DFT results

| formula | symmetry | case | functional | remark | V/N [Å3/atom] | experiment |
|---|---|---|---|---|---|---|
| Zn2SSe | P3m1 | +1% biaxial strain in the (0001) plane | Stillinger-Weber (force field) | - | 22 | - |
| AlB7N8 | No. 25 | - | SevenNet-l3i5+D3(BJ) (machine-learned potential) | - | 10 | - |
| TiTaMo | No. 74 | - | EAM (force field) | - | 18 | - |
| AuAlGa | F-43m | - | DFT-LDA | - | 18 | - |
| Ga3N2P | No. 186 | at 3 GPa | AM05 | - | 14 | - |
| B2 AuZn | - | - | AM05 | - | 15 | volume = 15.58 Å³/atom (diffraction) |
| MgZn2O3 | No. 9 | uniaxial strain ε = -1.5% along [001] | DFT (PBEsol) | - | 12 | - |
| α-cesium tin iodide | - | - | WC | - | 47 | CsSnI3 (Pnma): volume = 43.59 Å³/atom (300 K, diffraction) |
| barium iron niobate | No. 123 | P4/mmm configuration, 67% heteroatomic pairs | SevenNet-l3i5 (machine-learned potential) | - | 14 | - |
| CrPtS4 | No. 10 | (100)-plane biaxial strain: +3% | rVV10 | - | 19 | - |
| ScInAlGaO6 | R3 | -0.75% biaxial strain in the (0001) plane | DFT (PBEsol) | - | 10 | - |
| sodium yttrium bromide | No. 225 | at 6 GPa | r2SCAN meta-GGA | - | 28 | - |
| ordered CdSe0.5Te0.5 | No. 160 | - | PET-MAD-S 1.6 (machine-learned potential) | - | 32 | - |
| zircon-type scandium phosphate | - | - | DFT-LDA | - | 10 | volume = 10.50 Å³/atom (diffraction) |
| ruthenium disulfide | No. 58 | - | MACE-MPA-0 (machine-learned potential) | - | 16 | RuS2 (Pa-3): volume = 14.72 Å³/atom (diffraction) |
| YAlO3 | R-3c | at 2.5 GPa | DFT (PBEsol) | - | 10 | YAlO3 (P63/mmc) at ambient pressure: volume = 12.34 Å³/atom (diffraction) |
| YGeVO5 | P-1 | - | PBE+U | - | 12 | - |
| ZnGa6SiN8 | No. 6 | - | MACE-MPA-0+D3(BJ) (machine-learned potential) | - | 11 | - |
| ordered LiTa0.5Nb0.5O3 | No. 148 | (0001)-plane biaxial strain: -2% | DFT (PBEsol) | - | 10 | - |
| ordered LaGa0.5In0.5O3 | No. 123 | - | MACE-MPA-0 (machine-learned potential) | - | 13 | - |
| ReTe2 | P63/mmc | - | rev-vdW-DF2 | - | 26 | - |
| Sr3PdCrO6 | No. 15 | - | PBE+U | - | 14 | - |
| Ba2ZrSnO6 | No. 123 | P4/mmm configuration, 33% heteroatomic pairs | DFT (PBEsol) | - | 14 | - |
| cubic K2ReBr6 | Fm-3m | - | DFT (PBE) | not the ground state | 34 | volume = 31.65 Å³/atom (diffraction) |